With PBEsol, with HSE06's band energies, we obtain for W2B2Se5S (P3m1) (carriers: holes) a hole mobility along the highest-mobility axis (full matrix elements) of 930 cm²/(V s), an in-plane hole mobility (basal plane) of 930 cm²/(V s), a μ_p ∥ c (uniaxial crystal) of 0 cm²/(V s), a product of the hole mobility and the 3/2 power of the relative DOS effective mass of 490 cm²/(V s), a hole transport lifetime τ_tr of 210 fs and a magnitude of the Seebeck coefficient at a hole concentration of 10¹⁸ cm⁻³ in that model of 410 μV K⁻¹.
Calculations on NaCa4(BO3)3 (Pm) with DFT-r2SCAN (remark: without LO-TO splitting) yield a highest phonon wavenumber at q = 0 (without LO–TO splitting) of 1363 cm-1.
Calculations on LiPbSeBr (P4/nmm, No. 129) with DFT-r2SCAN yield an effective hole mass m_h* along the direction of largest mass of 13.06 m_e, a splitting between the top two valence bands at the VBM of 0.51 eV, a minimum interband spacing to the next-higher band over near-edge electron states of 0.00 eV, a smallest energy separation to the next band among states near the valence band maximum of 0.11 eV and an average effective mass of the heavier carrier (r2SCAN) of 0.25 m_e.
With DFT-HSE06, we obtain for layered lithium chromite (R3̄m, No. 166) a V/N of 8.7 Å3/atom. Experimentally, it has a volume of 8.76 Å³/atom (diffraction).
Calculations on orthorhombic perovskite potassium metaniobate with DFT-r2SCAN (remark: without LO-TO splitting) yield a highest phonon wavenumber at q = 0 (without LO–TO splitting) of 603 cm-1. Experiment gives it a highest zone-centre phonon of 600 cm⁻¹ (orthorhombic perovskite, ceramic, 300 K, Raman).
Calculations on BiSbO₃ (Pna2₁, No. 33) with DFT-PBEsol yield an E_f of -1.29 eV atom⁻¹.
With DFT-r2SCAN, we obtain for NaAgBi₂S₄ (P2/m, No. 10) a V/N of 23.0 Å3/atom.
Calculations on Cu₂MnIn (Fm3̄m, No. 225) with DFT-r2SCAN yield a mass density of 8.39 g/cm^3, an energy of cohesion of 3.41 eV atom⁻¹ and a DOS at E_F of 0.34 per eV per atom. In experiments on Cu2MnIn (Fm-3m), the density is 8.24 g/cm³ (Heusler).
Calculations on ThAl2 (P63/mmc) with DFT-r2SCAN yield a hyperbolic window width ΔE of 0.00 eV, a CIELAB chroma of 0.00, a L* of 87, an a* (+ red, − green) of 0.00, a color coordinate b* of 0.00 and a minimum plasma energy over polarizations of 2.83 eV.
Calculations on thallous formate (TlHCO₂) (C2/c, No. 15) with DFT-r2SCAN yield a net spin moment of 0.00 μB per atom.
Calculations on sodium lutetium tetrafluoride (NaLuF₄) (I4₁/amd, No. 141) with DFT-r2SCAN yield a net spin moment of 0.00 μB per atom.
Calculations on Nb₂CuC (P6₃/mmc, No. 194) (wavelength: 800, thickness: 10) with PBEsol, from the optical spectrum yield a plasma frequency of the Drude term of 4.21 eV.
With HSE06+D3, we obtain for CoSe₂Cl₂ (P2/m, No. 10) a calculated band gap of 0.00 eV.
Calculations on TiRh₅Ir₄ (C2/m, No. 12) with DFT-r2SCAN yield a mass density of 15.78 g/cm^3, an energy relative to competing phases of 10 meV/atom, an energy of cohesion of 6.35 eV atom⁻¹ and a DOS at E_F of 0.81 per eV per atom.
Calculations on Hg5O2 (P-1) with rev-vdW-DF2 yield a net spin moment of 0.00 μB per atom.
With r2SCAN+rVV10, we obtain for Rh₂CuSb (I4/mmm, No. 139) a V/N of 14.4 Å3/atom.
Calculations on RaAgO₂ (P4/mmm, No. 123) with r2SCAN+rVV10 yield a V/N of 17.6 Å3/atom.
With DFT-r2SCAN, we obtain for NaCa2Sn2Bi (P4mm) (no spin) a V/N of 28.2 Å3/atom.
Calculations on HgCdO₂ (C2/m, No. 12) with DFT-HSE06 yield a calculated band gap of 1.97 eV.
Calculations on nickel (Ni) (no spin) with DFT-r2SCAN yield a mass density of 9.38 g/cm^3, an energy of cohesion of 4.53 eV atom⁻¹ and a DOS at E_F of 3.422 per eV per atom. As measured, Ni (Fm-3m) has a cohesive energy of 102.7 kcal/mol (heat of atomization). As measured, Ni (fcc, Fm-3m) has a density of 8.9 g/cm³ (298 K).
Calculations on SrBi₂O₆ (P3̄1m, No. 162) with rev-vdW-DF2 yield an E_f of -1.47 eV atom⁻¹.
Calculations on Ba₃Pd₂Bi₂S (P6₃/mmc, No. 194) with DFT-r2SCAN yield a V/N of 32.3 Å3/atom.
With DFT-r2SCAN, we obtain for Li₂PtSi (P4/nmm, No. 129) a net spin moment of 0.00 μB per atom.
Calculations on GeAs₂Te₄ (R3̄m, No. 166) with r2SCAN+rVV10 yield a calculated Kane energy at the minimum direct band gap of 2.08 eV and a calculated blueshift of the optical absorption onset from the electronic band gap of 0.23 eV.